First-principles data

orthorhombic CsRbHgSn [Amm2] / hybrid DFT (HSE06) / calculated max. energy gap near E$_F$: 0.677 eV / calculated energy of the lowest unoccupied state relative to the highest occupied state: 0.677 eV
TiSiC2 [R3m], V substituting for Ti (site 2 of 2), 1 in 8 / hybrid DFT (HSE06) / calculated max. energy gap near E$_F$: 1.236 eV / calculated energy of the lowest unoccupied state relative to the highest occupied state: 0.000 eV / total spin magnetic moment of the cell: 1 μB / highest spin magnetic moment among all atomic sites: 0.080 μB
monoclinic Al$_7$P$_3$As$_4$ [Cm], Sb substituting for P (site 3 of 3), 16.7% Sb substitution / hybrid DFT (HSE06) / calculated max. energy gap near E$_F$: 1.929 eV / calculated energy of the lowest unoccupied state relative to the highest occupied state: 1.929 eV
HgZn2Se2Te [P3m1], In substituting for Zn (next to 4 Se), 1 in 8 / hybrid DFT (HSE06) / calculated max. energy gap near E$_F$: 0.468 eV / calculated energy of the lowest unoccupied state relative to the highest occupied state: 0.000 eV
monoclinic GaB$_5$P$_6$ [Cm], neutral Ga-on-B antisite defect (site 2 of 5), 24 atoms per supercell / DFT (r2SCAN) / calculated max. energy gap near E$_F$: 0.473 eV / calculated energy of the lowest unoccupied state relative to the highest occupied state: 0.473 eV
antifluorite lithia / HSE12 / calculated max. energy gap near E$_F$: 7.147 eV / calculated energy of the lowest unoccupied state relative to the highest occupied state: 7.147 eV [lab value: band gap 8.0 eV]
hexagonal CdZn$_2$S$_3$ [P6$_3$mc] / hybrid DFT (HSE06) / calculated max. energy gap near E$_F$: 2.674 eV / calculated energy of the lowest unoccupied state relative to the highest occupied state: 2.674 eV
monoclinic Y$_4$OsBr$_4$ [C2/c] / DFT (r2SCAN) / calculated max. energy gap near E$_F$: 0.935 eV / calculated energy of the lowest unoccupied state relative to the highest occupied state: 0.935 eV
WSeTe [Pmmn], neutral Te vacancy, 24-atom cell / HISS / calculated max. energy gap near E$_F$: 0.930 eV / calculated energy of the lowest unoccupied state relative to the highest occupied state: 0.930 eV
tetragonal RaPo$_3$ [P4/mbm] / hybrid DFT (HSE06) / calculated max. energy gap near E$_F$: 1.284 eV / calculated energy of the lowest unoccupied state relative to the highest occupied state: 1.284 eV
trigonal Ga$_2$AlBP$_4$ [P3m1], S substituting for P (next to 1 Al and 3 Ga), 1 of 16 replaced / hybrid DFT (HSE06) (remark: doubtful: the k-mesh, or the interpolation on it, may be too coarse) / calculated max. energy gap near E$_F$: 1.388 eV
monoclinic SnGe$_3$Si [Cm], In substituting for Ge (site 1 of 6), 1 of 18 replaced / hybrid DFT (HSE06) / calculated max. energy gap near E$_F$: 0.517 eV / calculated energy of the lowest unoccupied state relative to the highest occupied state: 0.000 eV